Calculated properties

[PBE] HfGeSi2O8 (P2/m) (remark: doubtful): theoretical Eg = 1.9 eV
[rVV10] monoclinic IrMoSe4 (P2/m): V/N = 22 Å³ per atom
[PBE] bct In, pressure: 2 GPa: density of states N(E) averaged over approximately EF ± 0.2 eV = 0.454 states/eV per atom, average Fermi velocity = 14.90 10⁵ m/s, orientationally averaged unscreened plasma frequency = 10.54 eV, ωp (basal plane) = 10.69 eV, c-axis Drude plasma frequency = 10.23 eV, direction-averaged resistivity scaling figure of merit (ρ0λ) = 7.095 10⁻¹⁶ Ω m² [experiment: In (I4/mmm) at ambient pressure: plasma energy 10.9 eV (unrestricted Drude plus two-Lorentz fit)]
[PBE] tetragonal Ga12HgMn4Dy7 (P4/m): V/N = 20 Å³ per atom
[PBE] monoclinic Mn3Cr3P2 (C2): V/N = 11 Å³ per atom
[PBEsol] tetragonal FeSrSiO2 (P4/mmm): total magnetic moment per atom = 0.5 μB per atom
[PBE+D3(BJ)] t-Se (remark: doubtful: it relaxed to a cell whose proportions differ from the given one's by over 8%): reciprocal of the direction-averaged inverse hole effective mass = 0.234 m₀ [experiment: hole mass 1.4 m_e (trigonal, density-of-states)]
[LDA] rhombohedral Ti2ZrHf2N5 (R3m), biaxially strained by +1.5% in the (0001) plane: density of states N(E) averaged over approximately EF ± 0.2 eV = 0.343 states/eV per atom, energy relative to the unstrained structure = 7.410 meV/atom, ⟨σ∥⟩ (tension positive) = 7.473 GPa
[PBE] O3Br, atomically thin sheet: average electron effective mass = 2.98 m₀
[r2SCAN] tetragonal Ga3Fe (P4_2/mnm), biaxially strained by +2% in the (001) plane: (001) out-of-plane strain = -2.067 %
[PBE] tetragonal NiCoGe4 (P4/nmm): formation enthalpy = -0.2 eV/atom
[HSE06] löllingite (FeAs2): theoretical Eg^dir = 1.416 eV
[PBE] monoclinic SrBaTe2O6 (Pm) (remark: doubtful): reciprocal of the direction-averaged inverse hole effective mass = 0.633 m₀
[SevenNet-0 (machine-learned potential)] rhombohedral SnSi3C4 (R3m): V/N = 13 Å³ per atom
[PBE0@PBE] trigonal Al2GaInN4 (P3m1), under uniaxial strain of +3% in the [0001] direction, other dimensions fixed: theoretical Eg = 2.6 eV
[PBE+D3(BJ)] trigonal GaIn3Te2Se2 (P3m1), biaxially strained by -0.5% in the (0001) plane: theoretical Eg = 0.3 eV
[GLLB-SC] calcite-type GaBO3 (R-3c), -1.5% uniaxial deformation along [1-100]: average electron effective mass = 0.53 m₀
[r2SCAN] Pt3Hg (Pm-3m), +0.8% biaxial strain in the (111) plane (remark: without LO-TO splitting): ω_max(Γ) = 169 1/cm
[AM05] Hg4SSe3 (P3m1): formation enthalpy = -0.3 eV/atom
[PBE] orthorhombic Ni7Pd2Fe2Mn (Pmm2), +1.6% uniaxial deformation along [010]: total magnetic moment per atom = 1.2 μB per atom
[HSE06@PBE] Cs2ClBr (P4/mmm), on the lattice of Tl2ClBr: theoretical Eg = 5.8 eV
[LDA] cubic Co2Mo (Fd-3m), biaxially strained by +2.4% in the (001) plane: density of states N(E) averaged over approximately EF ± 0.2 eV = 1.925 states/eV per atom, max. atomic spin moment ms = 0.000 μ_B
[LDA] monoclinic Ti2ZrO6 (C2), biaxially strained by +1.5% in the (100) plane, cell otherwise fixed (remark: doubtful): reciprocal of the direction-averaged inverse hole effective mass = 1.713 m₀
[HSE06@PBE] trigonal WSSe (P-3m1), biaxially strained by +2.4% in the (0001) plane, cell otherwise fixed: theoretical Eg = 1.2 eV [experiment: WSSe (P3m1): optical gap 1.9 eV (film, 1 layer, 0 K, photoluminescence)]